DFT results

L12 TiPd3, ε_[111] = +1.5%, uniaxial by hybrid DFT (HSE06) => electronic DOS in a window of about ±0.2 eV centered on the Fermi energy 0.308 states/eV per atom, average Fermi velocity 3.122 10⁵ m/s, E_strain 2.958 meV/atom, uniaxial tensile stress (negative in compression) 4.188 GPa
La2O2Te in I4/mmm, ε_[110] = +1.5%, uniaxial by DFT (r2SCAN) => average Poisson strain -0.380 %
ScCo2Hf in Fm-3m by PBEsol+DMFT => largest local d moment surviving at long times in the paramagnet 0.347 μB, largest instantaneous d-electron local moment 1.435 μB, quasiparticle mass renormalisation 1.589
cotunnite HfO2 in Pnma, +1.2% biaxial strain in the (001) plane by GW (G0W0 from r²SCAN) => calculated E_g^dir 4.917 eV [experiment: unstrained HfO2 (monoclinic, P21/c): smallest direct gap = 5.61 eV (powder, 300 K, diffuse reflectance)]
Sc2ZrPdPt2 in C2/c by DFT-PBEsol => formation energy per atom -1.03 eV/atom
PtPdCo2 in Cmmm by DFT-PBEsol => net spin moment 1.10 μB per atom
Rb2InBiI6 in R3, pressure: 4 GPa by DFT-PBEsol => average volume per atom 36.7 Å³/atom
CrGa2Se4 in P-3m1 by DFT (r2SCAN) (remark: doubtful: it includes the strain energy of another functional's geometry) => formation energy per atom -0.70 eV/atom